Calculated properties

[PBEsol] hexagonal BaCaAsH (No. 186): atomic volume = 27.1 Å^3/atom
[PBEsol] tetragonal V₅IrSi₂ (No. 115): atomic volume = 12.6 Å^3/atom
[PBEsol] tetragonal EuNiSn₃ (No. 107), (001)-plane biaxial strain: -0.8%: atomic volume = 23.0 Å^3/atom
[SevenNet-0 (machine-learned potential)] hexagonal PdCu₁₅ (No. 187): atomic volume = 12.1 Å^3/atom
[PET-OMat-S (machine-learned potential)] tetragonal Fe₂Ni₁₂GaSn (No. 139): atomic volume = 11.6 Å^3/atom
[r2SCAN] rhombohedral Pb₅Mg₂Se₂Te₅ (No. 160): atomic volume = 30.8 Å^3/atom
[PBEsol] orthorhombic Ti₅SnGa₂O₂ (No. 38): atomic volume = 14.5 Å^3/atom
[SevenNet-l3i5 (machine-learned potential)] tetragonal Ti₂Rh₂Co₂ZnAl (No. 115), P4̄m2 site ordering, fraction of unlike pairs = 33%: atomic volume = 13.4 Å^3/atom
[PET-OMat-S (machine-learned potential)] rhombohedral PdBiSn (No. 160): atomic volume = 25.0 Å^3/atom
[r2SCAN] tetragonal ordered In₀.₈Ga₀.₂N (No. 87), -0.8% axial strain in the [100] direction: atomic volume = 12.0 Å^3/atom
[PBEsol+D3(BJ)] C6H5N3OS (P21), at 2 GPa: atomic volume = 8.9 Å^3/atom; vs experimental value: C6H5N3OS (P21) at ambient pressure: volume = 10.86 Å³/atom (diffraction)
[rev-vdW-DF2] trigonal Mo₂W₂S₇Te (No. 156), -0.8% axial strain in the [112̄0] direction: atomic volume = 18.7 Å^3/atom
[PBEsol] rhombohedral ScCr₂AlO₆ (No. 146): atomic volume = 9.8 Å^3/atom
[rigid-ion Morse (force field)] NiAs-type barium oxide (No. 194): atomic volume = 20.9 Å^3/atom
[r2SCAN] tetragonal BaMgSbH (No. 129): atomic volume = 25.8 Å^3/atom
[mBEEF] Ti4PbSb (P-6m2): atomic volume = 18.3 Å^3/atom
[r2SCAN+D3(BJ)] BaMgNH (P63mc): atomic volume = 17.6 Å^3/atom
[PBEsol] monoclinic Y₄Co₂Sn₅ (No. 12), (010)-plane biaxial strain: +0.5%: atomic volume = 22.6 Å^3/atom
[WC] quartz-type germanium dioxide: atomic volume = 13.2 Å^3/atom; vs experimental value: volume = 13.54 Å³/atom (298 K, diffraction)
[MACE-MPA-0 (machine-learned potential)] orthorhombic Nb₁₁Ru (No. 71), -1.5% axial strain in the [010] direction: atomic volume = 17.6 Å^3/atom
[r2SCAN] orthorhombic SrMn₂N₃ (No. 63), (010)-plane biaxial strain: -0.75%: atomic volume = 13.7 Å^3/atom
[SevenNet-0 (machine-learned potential)] tetragonal Cr₂Ru₃Ga (No. 123): atomic volume = 13.3 Å^3/atom
[r2SCAN+D3(BJ)] orthorhombic carbon ditelluride (No. 60): atomic volume = 34.9 Å^3/atom
[PBEsol] rhombohedral magnesium cyanamide (No. 166): atomic volume = 10.8 Å^3/atom